r2SCAN+rVV10 gives a two-dimensional crystal of GeBi2Te4 (#166) (2 layers) a directionally averaged hole effective mass (harmonic mean) of 0.257 m_e.
r2SCAN+D3(BJ) gives HfTi7Si8 (#6) an average DOS within approximately ±0.4 eV of the Fermi level of 0.363 states/eV per atom.
PBEsol gives the In4NP2As (11-20) surface (#160) (6.1 Å film) an ionization energy of 5.05 eV.
PBE gives the GeSi2N4 (010) surface (#11) (7.4 Å film) an electron affinity (EA) of 4.72 eV.
PBEsol predicts that a neutral V_{B} center in Re7B3 (#186) (40-atom cell, B-rich) has a ΔEf of 1.25 eV.
MACE-MPA-0 (machine-learned potential) gives the InGa2Al2Sb5 (11-20) surface (#160) (6.7 Å film) a specific surface energy of 0.43 J/m².
rev-vdW-DF2 gives a neutral O interstitial in TiZrS2Se2 (P-3m1) (24-atom cell, from the pure elements) a ΔEf of 0.77 eV.
PBE predicts that MgHfN2 (I-42d) has an a of 4.850 angstrom and a c-axis length of 9.690 angstrom.
r²SCAN gives TaSi2 (#151) an average DOS within approximately ±0.4 eV of the Fermi level of 0.283 states/eV per atom.
PBEsol predicts that the (10-11) surface of SrAl2Si2 (P-3m1) (9.8 Å film) (remark: doubtful) has an average DOS within approximately ±0.2 eV of the Fermi level of 0.099 states/eV per atom.
MACE-MPA-0 (machine-learned potential) predicts that TiMoN2 (#187) has a c44 of 86.11 GPa.
PW91 predicts that the (110) surface of Nb3W (Fm-3m) (6.9 Å film) (remark: doubtful: it includes the strain energy of another functional's geometry) has a specific surface energy of 2.37 J/m².
GLLB-SC gives a sheet of SnSSe (C2/m) (2 layers) a calculated E_gap of 1.62 eV. Experimentally, SnSSe (alloy, P-3m1) has a band gap of 1.59 eV (nanostructure, diffuse reflectance).
PBE gives the (111) surface of Pd (Fm-3m) (17.9 Å film) a calculated E_gap of 0.00 eV. In the lab, bulk Pd (Fm-3m) shows a band gap of 0 eV (a metal, no gap).
PBEsol gives Al5In3P2As2Sb4 (#8) a V/N of 27.0 Å^3/atom.
PBEsol predicts that a neutral V_{In} center in Cu3In2GaSe6 (#115) (24-atom cell) (remark: doubtful) has a total magnetization of the cell of 0.923 Bohr magnetons.
PBE predicts that a neutral v_{Ta} center (site 1 of 2) in Ta2NbVN4 (#8) (24-atom cell, from the pure elements) has a ΔEf of 3.31 eV.
PBEsol predicts that wurtzite ZnS has a V/N of 19.2 Å^3/atom. As measured, it has a volume of 19.81 Å³/atom (diffraction).
SevenNet-l3i5+D3(BJ) (machine-learned potential) predicts that HfZrSeS5 (#6) has a bulk modulus B of 30 GPa.
HSE06@PBE gives a neutral V_{Mg} center in MgH2MoO5 (#2) (36-atom cell) a calculated maximum bandgap in the neighbourhood of the Fermi energy of 5.323 eV and a calculated energy gap between occupied and unoccupied states of 5.323 eV.
LDA gives the (110) surface of MnAu2Al (Fm-3m) (4.5 Å film) a net magnetization of 1.13 μB/atom.
WC gives a two-dimensional crystal of ZrSn2Se6 an ionization energy of 5.92 eV.
r2SCAN+D3(BJ)-ATM predicts that the rhombohedral perovskite LaAlO3 (11-20) surface (10.7 Å film) has an electron affinity (EA) of 2.20 eV.
PBE predicts that the (001) face of testibiopalladite (PdSbTe) (6.6 Å film) has an average nearest-neighbour interatomic distance of 2.672 angstrom, a vertical distance between the film's topmost and bottommost nuclei of 5.174 angstrom and a minimum distance between any two atoms of 2.615 angstrom.